First-principles data

orthorhombic BeGeF₄ (Pmn2₁) by DFT (PBEsol) → volume 13.7 Å³/atom
CuSH (R3m) by r²SCAN+rVV10 → volume 13.9 Å³/atom
orthorhombic lutetium arsenate (LuAsO₄) (Cmcm) by DFT (PBE) → volume 14.6 Å³/atom [experimental value: LuAsO4 (I41/amd): volume 12.53 Å³/atom (diffraction)]
monoclinic sodium orthoniobate (Na₃NbO₄) (C2/m) by r²SCAN+rVV10 → volume 11.9 Å³/atom [experimental value: volume 12.16 Å³/atom (20 K, diffraction)]
monoclinic Ba₁₅SrTi₁₆O₄₈ (Cm) by r²SCAN+rVV10 → volume 12.8 Å³/atom
monoclinic divanadium hydride (V₂H) (C2/m) by r2SCAN meta-GGA → volume 9.5 Å³/atom
cubic lithium tetrahydroberyllate (Li₂BeH₄) (Fd3̄m) by r²SCAN+D3 → volume 7.1 Å³/atom [experimental value: Li2BeH4 (P21/c): volume 8.76 Å³/atom (293 K, diffraction)]
trigonal Mg₃Ni₂CuH₃ (P3̄m1) by r2SCAN meta-GGA → volume 10.4 Å³/atom
monoclinic NbSCl₃ (P2/c) by r²SCAN+D4 → volume 24.9 Å³/atom
monoclinic BAsO₃ (Cc) by r2SCAN meta-GGA → volume 14.2 Å³/atom
orthorhombic Na₆MgCH₄I₈ (Imm2) by r2SCAN meta-GGA → volume 28.9 Å³/atom
NaBeBO3 (Cc) by r²SCAN+rVV10 → volume 12.1 Å³/atom
SnICl2 (P-1) by r²SCAN+rVV10 → volume 32.7 Å³/atom
cubic LiPdAlSi (F4̄3m) by DFT (PBE) → volume 13.9 Å³/atom
monoclinic Zn₂H₄C(CO₃)₂ (Cm) by r2SCAN meta-GGA → volume 9.8 Å³/atom
tetragonal MgZr₂Tl (P4/mmm) by r2SCAN meta-GGA → volume 22.6 Å³/atom
orthorhombic Ba₃O₂(O₂) (Imm2) by r2SCAN meta-GGA → volume 20.1 Å³/atom
rhombohedral CuAu₃S₂ (R3̄m) by r²SCAN+rVV10 → volume 22.9 Å³/atom
orthorhombic NiGeSe (Pmn2₁) by r²SCAN+rVV10 → volume 16.5 Å³/atom
hexagonal LiGa₃ (P6₃/mmc) by r2SCAN meta-GGA → volume 16.3 Å³/atom
Nb2ReOs (Fm-3m) by PBE0 → volume 15.9 Å³/atom
rhombohedral SrLuS₂ (R3̄m) by r2SCAN meta-GGA → volume 22.7 Å³/atom
pyrite-type platinum diphosphide by r2SCAN meta-GGA → volume 15.6 Å³/atom [experimental value: volume 15.40 Å³/atom (diffraction)]
CaHfH4 (R-3m) by r2SCAN meta-GGA → volume 10.2 Å³/atom